DFT results

With PBE+D3, we obtain for a (10-10) slab of 2H-SiC (P6$_3$mc, No. 186) (13.3-Å-thick slab passivated with hydrogen) an ionization potential of 4.97 eV.
Calculations on a sheet of beta-InSe (P63/mmc) (1 layer) with PBEsol+D3(BJ) yield an ionization potential of 6.03 eV.
Calculations on the (110) surface of KNaH2 (P4/mmm) (12.8 Å film) with rSCAN yield an ionization potential of 3.96 eV.
Calculations on a (11-20) slab of trigonal AlGaInAs$_3$ (P3m1, No. 156) (film thickness 6.2 Å) with HSEsol yield an ionization potential of 5.57 eV.
With PBEsol0, we obtain for a (11-20) slab of AlBN$_2$ (approximately 8 Å thick, {110} in cubic notation, with antimony replacing the outermost aluminum) an ionization potential of 6.35 eV.
Calculations on a (0001) slab of trigonal Cd$_2$SrAs$_2$ (P-3m1, No. 164) (film thickness 14.7 Å) with DFT (PBEsol) yield an ionization potential of 4.22 eV.
Calculations on the (010) surface of YIn2Cu3O6 (C2/m) (10.1 Å film) with DFT (PBE) yield an ionization potential of 4.61 eV.
Calculations on a two-dimensional (2D) nanosheet of GaIn$_5$Te$_4$Se$_2$ with LAK (remark: doubtful) yield an ionization potential of 5.70 eV.
With BLYP, we obtain for a (100) slab of monoclinic ordered NaCl$_{0.6}$Br$_{0.4}$ (C2/m, No. 12) (film thickness 9.1 Å) an ionization potential of 5.89 eV.
With DFT (PBE), we obtain for a (11-20) slab of trigonal ordered Al$_{0.5}$In$_{0.5}$CuO$_2$ (P-3m1, No. 164) (film thickness 7.8 Å) an ionization potential of 4.55 eV.
With PBE0@PBE, we obtain for a (100) slab of tetragonal ordered Mg$_{0.2}$Zn$_{0.8}$S (I-4, No. 82) (film thickness 17.1 Å) an ionization potential of 7.20 eV.
Calculations on a (10-10) slab of trigonal Mo$_2$AlKO$_8$ (P-3m1, No. 164) (film thickness 9.7 Å) with DFT (r2SCAN) yield an ionization potential of 6.54 eV.
With rVV10, we obtain for a (010) slab of orthorhombic GeSc$_2$SeTe$_3$ (Imm2, No. 44) (film thickness 8.8 Å) an ionization potential of 4.73 eV.
Calculations on a (110) slab of anatase TiO$_2$ (I4$_1$/amd, No. 141) (film thickness 6.7 Å) with DFT (PBEsol) yield an ionization potential of 6.54 eV. In the lab, TiO2 (anatase, I41/amd) shows an ionisation energy of 7.3 eV (valence band maximum relative to vacuum).
Calculations on a (010) slab of monoclinic ordered Al$_{0.25}$Ga$_{0.75}$N (Cm, No. 8) (film thickness 7.9 Å) with DFT (PBEsol) yield an ionization potential of 5.82 eV.
Calculations on a (100) slab of tetragonal SnO$_2$ (I4/m, No. 87) (film thickness 16.0 Å) with PBEsol+D3(BJ) yield an ionization potential of 7.09 eV. In experiments on SnO2 (rutile, P42/mnm), the ionisation energy is 8.5 eV.
With DFT (r2SCAN), we obtain for the (11-20) surface of KO3Br (R3m) (5.9 Å film) an ionization potential of 6.90 eV.
With rev-vdW-DF2, we obtain for a two-dimensional (2D) nanosheet of trigonal WSSe (P-3m1, No. 164) (2 layers thick) an ionization potential of 4.79 eV.
Calculations on a two-dimensional (2D) nanosheet of BiSb$_3$S$_3$Te$_3$ with HSE06@PBE (remark: doubtful) yield an ionization potential of 5.15 eV.
With PBE+D3(BJ), we obtain for a two-dimensional (2D) nanosheet of rhombohedral BiAsSeTe$_2$ (R3m, No. 160) (1 ML) an ionization potential of 5.08 eV.
Calculations on a (100) slab of tetragonal Ga$_2$InAs$_3$ (I-4m2, No. 119) (film thickness 6.2 Å) with RPBE yield an ionization potential of 4.71 eV.
Calculations on a (11-20) slab of trigonal ordered In$_{0.5}$Al$_{0.5}$As$_{0.5}$Sb$_{0.5}$ (P3m1, No. 156) (film thickness 6.5 Å) with DFT (r2SCAN) yield an ionization potential of 5.33 eV.
Calculations on a (11-20) slab of rhombohedral ordered ZnSe$_{0.2}$Te$_{0.8}$ (R3m, No. 160) (film thickness 6.4 Å) with DFT (r2SCAN) yield an ionization potential of 5.55 eV.
With DFT (LDA), we obtain for a two-dimensional (2D) nanosheet of orthorhombic ordered Hf$_{0.5}$Zr$_{0.25}$Ti$_{0.25}$NBr (Fmm2, No. 42) (2 layers thick) (remark: doubtful) an ionization potential of 6.59 eV.